Q: What does PBE give for rhombohedral BiAgP$_2$Se$_6$ (space group R$\bar{3}$)?
A: The atomic volume is 29.8 Å³/atom.
Experimentally, BiAgP2Se6 (R-3) has a volume of 25.30 Å³/atom (293 K, diffraction).

Q: What does BLYP give for B33 PdZr?
A: The atomic volume is 20.1 Å³/atom.